Within PBEsol, ZnWO4 (P2/c) (+1% biaxial strain in the (001) plane, other dimensions held) is found to have a theoretical minimum direct energy gap of 2.799 eV. Pb2ZrTiO6 (P4mm) (-3% uniaxial strain along [110], other dimensions held) was studied in PBE, where its theoretical minimum direct energy gap equals 2.443 eV. Within r2SCAN, orthorhombic tridymite (silica) (C222_1) (+1% equibiaxial strain in (001)) is found to have a theoretical minimum direct energy gap of 6.294 eV. Experiment gives unstrained SiO2 (P42/mnm) an optical gap of 8.75 eV (single crystal, 290 K, optical absorption threshold). PbCd2SSe2 (P-3m1) was studied in r2SCAN, where its theoretical minimum direct energy gap equals 1.389 eV. cotunnite-type PbBr2 (Pnma) was studied in HSE06, where its theoretical minimum direct energy gap equals 4.188 eV. As measured, PbBr2 (Pnma) has an optical gap of 3.97 eV (8 K, polarized reflectance). Within HSE06@PBE, SiGe (Imm2) is found to have a theoretical minimum direct energy gap of 1.031 eV. Within HSE06, BaSe3 (barium triselenide) (P-42_1m) ([100] axis strained uniaxially by -3%) is found to have a theoretical minimum direct energy gap of 1.688 eV. In the lab, unstrained BaSe3 (P-421m) shows a smallest direct gap of 1.7 eV (powder, optical absorption edge). Cd3ZnTe4 (P3m1) was studied in GLLB-SC, where its theoretical minimum direct energy gap equals 1.439 eV. ordered W0.75Mo0.25O3 (P4/mmm) ([100] axis strained uniaxially by -1%) was studied in PBEsol, where its theoretical minimum direct energy gap equals 0.251 eV. ordered Ge0.5Sn0.5O (P4mm) (using the CdSnO2 cell parameters) was studied in LDA+U, where its theoretical minimum direct energy gap equals 1.497 eV. Within HSE06, V2O5 (vanadium(V) oxide) (Pmmn) ([100] axis strained uniaxially by +2%) is found to have a theoretical minimum direct energy gap of 3.291 eV. In the lab, unstrained V2O5 (Pmmn) shows a smallest direct gap of 2.3 eV (powder, diffuse reflectance). La3NbO7 (Cmmm) was studied in HSE06@PBE, where its theoretical minimum direct energy gap equals 4.945 eV. Within TPSS, Hf3N2O3 (Cmcm) (pressurized to 6 GPa) is found to have a theoretical minimum direct energy gap of 3.543 eV. Within HSE06, CuGaAsBr (I212121) (-2.25% uniaxial strain along [100]) is found to have a theoretical minimum direct energy gap of 1.114 eV. ordered CdS0.5Se0.5 (P3m1) (+1.5% axial strain along [0001] at fixed cross-section) was studied in HSE06@PBE, where its theoretical minimum direct energy gap equals 1.401 eV. wurtzite zinc sulphide (P6_3mc) (wurtzite-type initial configuration) was studied in PBEsol, where its theoretical minimum direct energy gap equals 2.155 eV. In the lab, it shows a band gap of 3.91 eV (2H, 2 K, gap at Gamma).